First-principles data

- rhombohedral B$_{5}$PAs$_{4}$ (space group No. 160): r2SCAN-L V/N 13.4 Å3/atom
- rhombohedral Al$_{3}$AuNb$_{2}$ (space group No. 166), fixed Nb$_{2}$NiAl$_{3}$ cell: r2SCAN bulk modulus 230 GPa
- triclinic PbSnBe$_{2}$PAs$_{3}$ (space group No. 1): r2SCAN heat of formation -0.19 eV atom⁻¹
- B-Ta$_{2}$O$_{5}$ (space group No. 15), (001)-plane biaxial strain: +0.5%: MACE-MPA-0+D3(BJ) (machine-learned potential) V/N 12.2 Å3/atom; vs experimental value: unstrained Ta2O5 (Pmmm): volume = 12.73 Å³/atom (diffraction)
- orthorhombic Ni$_{3}$Ir$_{5}$ (space group No. 65): MN15-L N(E) within ~0.2 eV of E$_{F}$ 1.538 states/eV per atom
- tetragonal Au$_{3}$Cu$_{3}$Ag (space group No. 107): MACE-MPA-0 (machine-learned potential) bulk modulus 120 GPa
- tetragonal Fe$_{2}$RuSr$_{3}$O$_{9}$ (space group No. 123): r2SCAN net spin moment 0.72 μ_B/atom
- monoclinic Sn$_{2}$WS$_{5}$Se (space group No. 8): rev-vdW-DF2 heat of formation -0.47 eV atom⁻¹
- Co3Pt5 (space group Cmmm), spins ferromagnetic: LAK N(E) within ~0.4 eV of E$_{F}$ 0.612 states/eV per atom, near-E$_{F}$ spin polarization -42.58 %, maximum local spin moment 2.334 μB
- 87R-SiC, (0001)-plane biaxial strain: +0.8%: r2SCAN V/N 10.5 Å3/atom; vs experimental value: unstrained SiC (R3m): volume = 10.34 Å³/atom (diffraction)
- trigonal CrTl$_{2}$F$_{6}$ (space group No. 164): r2SCAN near-E$_{F}$ spin polarization 100 %, maximum local spin moment 1.874 μB
- trigonal RhBaAsO$_{6}$ (space group No. 163): MACE-MPA-0 (machine-learned potential) bulk modulus 100 GPa
- MgCd3S2Se2 (space group R3m), +1% biaxial strain in the (0001) plane: r2SCAN+D4 calculated smallest direct gap 0.887 eV
- trigonal GaFeRbF$_{6}$ (space group No. 149): PBEsol wavenumber of the lowest-lying optical phonon at the Brillouin zone centre (negative if imaginary) -101.2 cm⁻¹
- tetragonal Sn$_{2}$IrRhBa (space group No. 119), (100)-plane biaxial strain: +2.4%: r2SCAN V/N 24.9 Å3/atom
- orthorhombic Br$_{3}$F (space group No. 36): LDA (remark: without LO-TO splitting) highest optical phonon frequency at Γ 369 cm⁻¹
- tetragonal Np$_{2}$Se$_{5}$ (space group No. 137): PBEsol lattice parameter a 5.396 Å, c 10.31 Å, density 9.608 g/cm3, avg. NN distance r$_{NN}$ 2.735 Å; vs experimental value: a = 5.449, c = 10.643 Å (100 K, diffraction)
- orthorhombic Al$_{4}$IrPt$_{2}$Cu (space group No. 65): PBEsol V/N 13.8 Å3/atom
- rhombohedral Hg$_{2}$Cd$_{5}$Te$_{7}$ (space group No. 160): PET-OMat-S (machine-learned potential) wavenumber of the lowest-lying optical phonon at the Brillouin zone centre (negative if imaginary) 14.59 cm⁻¹
- cubic SiN$_{2}$ (space group No. 205), -2.4% uniaxial deformation along [001]: HSE06 V/N 7.1 Å3/atom
- CdBr$_{2}$, nanosheet, uniaxial strain of -1% in the sheet plane, transverse to the shortest primitive vector: WC calculated band-gap energy 3.22 eV
- orthorhombic Al$_{5}$Cu$_{6}$Ta (space group No. 65), (001)-plane biaxial strain: +0.8%: r2SCAN longest Ta bond length in the first coordination shell 3.108 Å, relative change in the (001) interplanar spacing -1.256 %
- rhombohedral Cu$_{2}$Pd$_{6}$Ca$_{3}$Ba (space group No. 160): MACE-MPA-0 (machine-learned potential) (remark: without LO-TO splitting) highest optical phonon frequency at Γ 211 cm⁻¹
- cubic CoCr (space group No. 221): MACE-MPA-0 (machine-learned potential) V/N 11.7 Å3/atom